Computed values

orthorhombic CaZrO3 [Pnma], +1.6% uniaxial strain along [010] by r2SCAN meta-GGA → cell volume per atom 13.1 Å³/atom [observed: unstrained CaZrO3 (Pnma): volume 12.87 Å³/atom (diffraction)]